Computed values

| crystal | space group | theory | result | lab value |
|---|---|---|---|---|
| Mn2O(SeO3)2 | Cm | r2SCAN+U+rVV10 | largest atomic moment 3.05 μB; magnetisation 0.00 T; lead of parallel spins over the best other order -60.5 meV per magnetic atom | - |
| Cs2NaInCl6 | Fm-3m | HSE06 | calculated least direct gap 4.58 eV | optical gap = 4.9 eV (powder, UV-vis absorption) |